cubic rubidium lead iodide (space group Pm-3m, #221)
functional: AM05
remark: without LO-TO splitting
highest zone-center phonon frequency: 62 cm⁻¹

HfSiO$_4$ (hafnium silicate) (space group F-43m, #216)
functional: PET-OMat-S (machine-learned potential)
remark: without LO-TO splitting
highest zone-center phonon frequency: 1061 cm⁻¹
experimental value: HfSiO4 (I41/amd): highest zone-centre phonon 1018 cm⁻¹ (Raman spectroscopy)

InHg (space group R-3m, #166), +2.4% biaxial (0001) strain at constant perpendicular cell length
functional: PET-OMAD-S (machine-learned potential)
remark: without LO-TO splitting
highest zone-center phonon frequency: 118 cm⁻¹

rock-salt sodium fluoride (space group Fm-3m, #225)
functional: DFT (PBE)
remark: without LO-TO splitting
highest zone-center phonon frequency: 229 cm⁻¹
experimental value: highest zone-centre phonon 250.5 cm⁻¹